Calculated properties

Formula, Symmetry, System, Method, Remark, Result, measured
rubidium silver nickel fluoride Rb2AgNiF6, "Fm-3m, #225", -, r2SCAN meta-GGA, -, mean atomic volume 14.9 Å³/atom, -
intermetallic CoAg2Cu, "P4/mmm, #123", in the unit cell of CoPt2Cu, rSCAN, doubtful, average v_F 5.050 10⁵ m/s, -
lithium nickel oxide LiNiO2, "C2/c, #15", -, r2SCAN meta-GGA, -, mean atomic volume 8.9 Å³/atom, -
gadolinium palladium silicide GdPd2Si2, "I4/mmm, #139", -3% [001] uniaxial strain, DFT (PBEsol), -, calculated energy gap 0.00 eV, -
C6HfMo2Ta4Zr, "Pm, #6", -, r2SCAN meta-GGA, -, shortest Ta–neighbor distance in the first coordination shell 2.164 Å; longest Ta bond length in the first coordination shell 2.206 Å, -
ilmenite-type NiO3Ti, -, at p = 8 GPa, DFT (PBEsol), -, directional harmonic mean hole mass ⟨1/m_h*⟩⁻¹ 1.557 m0; maximum site-projected spin moment 1.466 Bohr magnetons, "NiO3Ti (R-3) at ambient pressure: ordered moment 2.3 μB (for Ni, neutron diffraction)"
S3Sn4Te, "Amm2, #38", biaxially strained by +0.8% in the (100) plane, DFT (PBEsol), -, mean atomic volume 25.9 Å³/atom, -
indium gallium aluminum arsenide InGa2Al3As6, "R3, #146", -, MS1, -, mean atomic volume 23.9 Å³/atom, -
MgGa2HfN4, P2/m, on the lattice of MgSc2HfN4, r2SCAN meta-GGA, -, mean nearest-neighbour (NN) spacing 2.200 Å; average of the 6 shortest interatomic distances from the Ga site 2.221 Å, -
Bi2HoIO4, "P4/mmm, #123", -, r2SCAN meta-GGA, -, mean atomic volume 18.5 Å³/atom, volume 18.15 Å³/atom (diffraction)
As2Ga2In5Sb5, "R3m, #160", at p = 3 GPa, MS1, -, density of states within about 0.4 eV of the Fermi energy 0.050 states/eV per atom, -
palladium indium tin antimonide Pd4InSn2Sb, "I4/mmm, #139", -, HSE06 hybrid DFT, -, mean atomic volume 20.6 Å³/atom, -